Computed values

MACE-MPA-0 (machine-learned potential) run on WTeO6 in P4/mmm finished: bulk modulus = 167 GPa
SevenNet-l3i5 (machine-learned potential) run on ZrLiSiAs in P4/nmm, tetragonal finished: bulk modulus = 89 GPa
PET-OMat-S+D3(BJ) (machine-learned potential) run on YInGa2N4 in I-4, tetragonal finished: bulk modulus = 140 GPa
MEAM (force field) run on hcp Ni in P6_3/mmc, hexagonal finished: bulk modulus = 187 GPa; vs lab value: Ni (fcc, Fm-3m): bulk modulus 177.3 GPa
MACE-MPA-0 (machine-learned potential) run on MgScGaO4 in Imma, orthorhombic finished: bulk modulus = 155 GPa
PBE run on Au3Zn in Pm-3m, cubic finished: bulk modulus = 130 GPa
PET-OMAD-S (machine-learned potential) run on cubic CsPbBr3 finished: bulk modulus = 20 GPa; vs lab value: CsPbBr3 (Pnma): bulk modulus 15.5 GPa
SevenNet-l3i5 (machine-learned potential) run on Ba2ZrPbO6 in P4/mmm finished: bulk modulus = 133 GPa
SevenNet-0 (machine-learned potential) run on ordered CdTe0.75Se0.25 in Pm-3m, cubic finished: bulk modulus = 50 GPa
MEAM (force field) run on Fe3Co2Ni in P4/mmm, tetragonal finished: bulk modulus = 201 GPa
PBE run on ordered Ta0.25Nb0.75N in Pmm2, orthorhombic finished: bulk modulus = 319 GPa
PET-OMat-S (machine-learned potential) run on AgCoSn in I4/mmm, tetragonal finished: bulk modulus = 101 GPa
PBE run on Cd3ZnSe2Te2 in P3m1, trigonal finished: bulk modulus = 40 GPa
PET-MAD-S 1.6 (machine-learned potential) run on ordered AlAs0.5Sb0.5 in R3m, rhombohedral finished: bulk modulus = 58 GPa
LDA run on wurtzite ZnSe in P63mc finished: bulk modulus = 79 GPa; vs lab value: ZnSe (zincblende, F-43m): bulk modulus 62.4 GPa
PBE run on NaLiTa2O4 in P-3m1, trigonal finished: bulk modulus = 158 GPa
GFN1-xTB (tight binding) run on ordered GaP0.8As0.2 in R3m, rhombohedral finished: bulk modulus = 66 GPa
r2SCAN run on cubic BaZrO3 finished: bulk modulus = 163 GPa
CHGNet 0.3.0 (machine-learned potential) run on ScBiFe2O6 in R3, rhombohedral finished: bulk modulus = 105 GPa
EAM (force field) run on Fe3CoPt4 in C2/m, monoclinic finished: bulk modulus = 219 GPa
MACE-MPA-0 (machine-learned potential) run on NbZr2Ta5Si4 in Cmm2, orthorhombic finished: bulk modulus = 199 GPa
LDA run on face-centered cubic Au finished: bulk modulus = 193 GPa; vs lab value: bulk modulus 173.5 GPa (fcc, 298 K)
SevenNet-0 (machine-learned potential) run on TiBiAl2O6 in R3, rhombohedral finished: bulk modulus = 152 GPa
AM05 run on NaAgHgTe2 in P-4m2, tetragonal finished: bulk modulus = 39 GPa
revPBE+D3(BJ) run on B1 AlSb finished: bulk modulus = 73 GPa; vs lab value: AlSb (F-43m): bulk modulus 58.2 GPa
PBE run on ScH2F in P4/mmm, tetragonal, at the lattice parameters of InH2F finished: bulk modulus = 46 GPa
SevenNet-l3i5 (machine-learned potential) run on Sn2Te3Se in R-3m finished: bulk modulus = 20 GPa
PBE run on HfSi3O8 in P2/m finished: bulk modulus = 252 GPa
r2SCAN+rVV10 run on H2NiO2 in P-3m1, trigonal, relaxed from P-3m1 finished: bulk modulus = 78 GPa; vs lab value: bulk modulus 88 GPa
PBE run on inverse spinel Mg2SnO4 in Imma, orthorhombic finished: bulk modulus = 130 GPa
SevenNet-l3i5 (machine-learned potential) run on BiRuO3 in R3c finished: bulk modulus = 138 GPa
rev-vdW-DF2 run on beta-InSe in P63/mmc finished: bulk modulus = 26 GPa; vs lab value: InSe (3-layer polytype, R3m): bulk modulus 24 GPa (single crystal, single-crystal X-ray diffraction under pressure)